First-principles data

compound  space group  case  functional  remark  result  observed
SrFCl  P4/nmm  on the lattice of BaFCl  GGA-PBE  -  electron effective mass m* 0.40 m_e  -
BaMnGe2O7  Cmcm  -  PBE+U  -  lattice parameter a 5.515 Å; unit cell dimension b 16.23 Å; cell length c 7.375 Å  -
Ta3Al2C3Si2  R3m  -0.75% biaxial strain in the (10-10) plane  GGA-PBEsol  -  electronic density of states near the Fermi level (within about 0.2 eV) 0.231 states/eV per atom; strain energy E_s 2.105 meV per atom; ⟨σ_∥⟩ (tension positive) -3.317 GPa  -
HgZnCl4  -  sheet  PET-MAD-S 1.6 (machine-learned potential)  -  average in-plane Young's modulus of the sheet 11.11 N/m  -
tetragonal Be12V  I4/mmm  biaxial ε_∥ = -0.5%, (001) plane  GGA-PBEsol  -  net spin moment 0.0 μB/atom  -
trigonal InGa3S4  P3m1  -  PBE+D3(BJ)  -  mean atomic volume 23 A^3/atom  -
orthorhombic Ba2SnTiO6  Amm2  -  r²SCAN  -  calculated min. direct gap 3.100 eV  -
InAl4GaN6  P3m1  -  DFT-LDA  -  mean atomic volume 11 A^3/atom  -
rhombohedral Cs2FI  R-3m  -  GGA-PBE  -  c33 21.87 GPa; c44 7.82 GPa; hole effective mass (harmonic mean over directions) 1.527 m_e  -
hexagonal Ga2AlN3  P6_3mc  biaxial ε_∥ = -2%, (10-10) plane  GGA-PBEsol  -  electron effective mass m* 0.23 m_e  -
tetragonal Nb2RuCo  P4/mmm  -  MACE-MPA-0 (machine-learned potential)  not the ground state  bulk modulus K 201 GPa  -
NbN  Fm-3m  -  GGA-PBE  -  mean atomic volume 11 A^3/atom  volume 10.57 Å³/atom (diffraction)
CsSr2AsI2  P-6m2  -  GGA-PBEsol  -  hole effective mass (harmonic mean over directions) 0.766 m_e; Voigt–Reuss–Hill shear modulus 12.85 GPa; Young's modulus (Voigt–Reuss–Hill average) 32.50 GPa; c11 37.32 GPa; c12 17.41 GPa  -
orthorhombic Sn2S3Se  Ima2  -  GGA-PBEsol  -  mean atomic volume 24 A^3/atom  -
tetragonal Ba2TiTaO6  P4/mmm  biaxial ε_∥ = -1.2%, (100) plane  GGA-PBEsol  -  cell length c 7.996 Å; D_calc 7.675 g/cm³; average distance from each atom to its closest neighbor 2.153 Å; shortest O–X distance (X in the first shell) 1.990 Å; distance from oxygen to the furthest atom in its first coordination sphere 2.033 Å; lattice strain Δd/d_0 of the (100) planes 0.709 %  -
tetragonal LaVN2  P4/mmm  -  PET-OMat-S (machine-learned potential)  not the ground state  formation energy -0.6 eV/atom  -
rhombohedral In3Al2P5  R3m  at the lattice parameters of Ga3Al2P5  r²SCAN+rVV10  -  calculated min. direct gap 2.443 eV  In3Al2P5 (alloy, P63mc): band gap 2.23 eV (nanostructure, 300 K, photoluminescence)
Al2PAs  P-4m2  -  HSE06@PBE  -  calculated min. direct gap 2.147 eV  -
trigonal HfZrTiN3  P3m1  -  GGA-PBEsol  -  lattice parameter a 3.136 Å; cell length c 7.639 Å; D_calc 9.177 g/cm³; average distance from each atom to its closest neighbor 2.191 Å; shortest Ti–X distance (X in the first shell) 2.140 Å; distance from titanium to the furthest atom in its first coordination sphere 2.183 Å  -
Sr2HfTiO6  I4/m  -  GGA-PBEsol  doubtful  electron effective mass m* 0.76 m_e  -
rutile MnF2  -  biaxial ε_∥ = +2.4%, (001) plane  PBE+U  not the ground state  net spin moment 1.7 μB/atom  -
SnO2  -  isolated sheet  HSE03  -  conduction band minimum below the vacuum level 5.6 eV  -
tetragonal GaBP2  P-4m2  -  RPBE+D3  -  electron effective mass m* 0.26 m_e  -
cubic Ni  Im-3m  -  r²SCAN  -  electronic density of states near the Fermi level (within about 0.2 eV) 1.186 states/eV per atom; mean Fermi speed 3.673 10⁵ m/s; spin polarisation in the vicinity of the Fermi level -73.91 %; maximum spin magnetic moment on a single atom 0.661 μB  Ni (Fm-3m): ordered moment 0.6 μB (for Ni, reduced to saturation at 0 K)